Calculated properties

* Cu8Al in I4/mmm, No. 139: PBEsol lowest optical phonon at the zone centre (negative if imaginary) 145.2 cm⁻¹
* Au2ZnAsS4 in I-42m: PBEsol lowest optical phonon at the zone centre (negative if imaginary) -32.48 cm⁻¹
* BaCoAsO6 in P312, No. 149, on the lattice of BaRhAsO6: r2SCAN lowest optical phonon at the zone centre (negative if imaginary) 83.87 cm⁻¹
* SnTiO3 in P21/m, No. 11: PBEsol lowest optical phonon at the zone centre (negative if imaginary) 47.32 cm⁻¹, mean electronic relative permittivity 6.110, long-wavelength refractive index (mean over directions) 2.472
* Be2SSe in I-42d, No. 122: PET-OMat-S (machine-learned potential) lowest optical phonon at the zone centre (negative if imaginary) 161.1 cm⁻¹, mean lattice thermal conductivity at 300 K 54.39 W/(m K), lattice thermal conductivity across the c axis at 300 K 54.34 W/(m K), lattice thermal conductivity along the c axis at 300 K 54.49 W/(m K), mean lattice thermal conductivity at 300 K with a single isotope of each element 69.12 W/(m K)
* NbNi in P4/mmm, No. 123: PET-OMat-S (machine-learned potential) lowest optical phonon at the zone centre (negative if imaginary) 177.9 cm⁻¹
* CdGaSbTe in R3m, No. 160: LDA lowest optical phonon at the zone centre (negative if imaginary) 34.11 cm⁻¹
* scheelite-type YVO4 in I41/a, No. 88: PBEsol lowest optical phonon at the zone centre (negative if imaginary) 148.3 cm⁻¹, mean lattice thermal conductivity at 300 K 6.617 W/(m K), lattice thermal conductivity across the c axis at 300 K 6.993 W/(m K), lattice thermal conductivity along the c axis at 300 K 5.864 W/(m K), mean lattice thermal conductivity at 300 K with a single isotope of each element 6.619 W/(m K) [observed: YVO4 (I41/amd): thermal conductivity 8.9 W/(m K) (in the basal plane, 295 K, quasi-one-dimensional flash method), thermal conductivity 12.1 W/(m K) (along c, 295 K, quasi-one-dimensional flash method)]
* ZrSn2S5Se in P3m1, No. 156, -0.8% biaxial strain in the (0001) plane: PET-OMat-S+D3(BJ) (machine-learned potential) lowest optical phonon at the zone centre (negative if imaginary) 23.55 cm⁻¹
* Al3BN3P in P3m1, No. 156, on the lattice of Ga3BN3P: r2SCAN lowest optical phonon at the zone centre (negative if imaginary) 146.7 cm⁻¹
* FeP4 in C2221, No. 20: PBEsol lowest optical phonon at the zone centre (negative if imaginary) 175.2 cm⁻¹
* geikielite (MgTiO3), +1% biaxial strain in the (11-20) plane: PBEsol lowest optical phonon at the zone centre (negative if imaginary) 216.6 cm⁻¹, mean electronic relative permittivity 4.744, long-wavelength refractive index (mean over directions) 2.178 [observed: unstrained MgTiO3 (geikielite (hexagonal), R-3): refractive index 2.19 (mean index)]
* K2RhO2F in P-3m1: SOGGA11 lowest optical phonon at the zone centre (negative if imaginary) 75.22 cm⁻¹, mean electronic relative permittivity 5.053, long-wavelength refractive index (mean over directions) 2.248, birefringence (extraordinary less ordinary index) -0.820
* B2AsN in P-4m2, No. 115, +0.5% biaxial strain in the (001) plane: SG4 lowest optical phonon at the zone centre (negative if imaginary) 297.0 cm⁻¹
* InGa3Sb4 in R3m, No. 160: PBEsol lowest optical phonon at the zone centre (negative if imaginary) 30.08 cm⁻¹, mean lattice thermal conductivity at 300 K 11.58 W/(m K), lattice thermal conductivity across the c axis at 300 K 12.68 W/(m K), mean lattice thermal conductivity at 300 K with a single isotope of each element 11.72 W/(m K)
* Pb2SnS2Te in P-3m1, at 6 GPa: r2SCAN lowest optical phonon at the zone centre (negative if imaginary) 45.28 cm⁻¹
* CaIr2As2 in I4/mmm, No. 139: HSE06 lowest optical phonon at the zone centre (negative if imaginary) 101.8 cm⁻¹
* KCl2 in I4/mmm, No. 139: r2SCAN lowest optical phonon at the zone centre (negative if imaginary) 36.56 cm⁻¹, mean electronic relative permittivity 2.848, long-wavelength refractive index (mean over directions) 1.688, birefringence (extraordinary less ordinary index) 0.644
* KAlS2 in I-42d, on the lattice of KAlSe2: PBEsol lowest optical phonon at the zone centre (negative if imaginary) 31.53 cm⁻¹, mean electronic relative permittivity 3.973, long-wavelength refractive index (mean over directions) 1.993, birefringence (extraordinary less ordinary index) -0.066
* Y4Au3Cd in P4/mmm, No. 123: PET-MAD-S 1.6 (machine-learned potential) lowest optical phonon at the zone centre (negative if imaginary) 37.33 cm⁻¹
* Hf2Zr2S3Se5 in P3m1, No. 156, -1.5% biaxial strain in the (0001) plane: rVV10 lowest optical phonon at the zone centre (negative if imaginary) 15.76 cm⁻¹
* Pb4ZnTeSe4 in I4/m, No. 87: r2SCAN lowest optical phonon at the zone centre (negative if imaginary) -82.92 cm⁻¹
* NaLiTa2S4 in P-3m1, No. 164, -0.5% biaxial strain in the (0001) plane: LDA+SOC lowest optical phonon at the zone centre (negative if imaginary) 47.54 cm⁻¹
* Ba2LaRuO6 in P-1, No. 2, +1% biaxial strain in the (100) plane, other dimensions held: r2SCAN (remark: not the ground state) lowest optical phonon at the zone centre (negative if imaginary) 50.45 cm⁻¹